Calculated properties

| Crystal | Space group | Functional | Atomic volume [Å3/atom] | experiment |
|---|---|---|---|---|
| MgAlB4 | Immm | PET-OMat-S (machine-learned potential) | 9 | - |
| In9AlGa2As12 | Cm | DFT-PBE | 28 | - |
| bcc In | - | DFT-PBE | 28 | In (I4/mmm): volume 25.49 Å³/atom (diffraction) |
| CoCu | R-3m | DFT-PBEsol | 11 | - |
| Cu3Au-type PdAu3 | - | PET-OMAD-S (machine-learned potential) | 16 | - |
| NbGe2 | I4/mmm | SevenNet-0 (machine-learned potential) | 17 | - |
| rutile HfO2 | - | DFT-PBEsol | 12 | HfO2 (P21/c): volume 11.53 Å³/atom (diffraction) |
| GeSc2Se2Te2 | Imm2 | PET-OMAD-S (machine-learned potential) | 25 | - |
| Mg4ZnHg3Se2Te6 | Cm | MACE-MPA-0 (machine-learned potential) | 33 | - |
| rocksalt LiCl | - | PBE+D3(BJ) | 16 | volume 17.00 Å³/atom (diffraction) |
| YScAl4N6 | Cm | MACE-MPA-0 (machine-learned potential) | 10 | - |
| Mg4Cd4S4TeSe3 | Imm2 | PET-OMAD-S (machine-learned potential) | 26 | - |
| TiNbN2 | P-6m2 | SevenNet-0 (machine-learned potential) | 10 | - |
| Ga6As2SbP3 | Cm | MACE-MPA-0+D3(BJ) (machine-learned potential) | 22 | - |
| MgSc2Ga2 | P4/mbm | MACE-MPA-0 (machine-learned potential) | 20 | volume 20.07 Å³/atom (293 K, diffraction) |
| Na5LiC6 | Imm2 | DFT-PBEsol | 17 | - |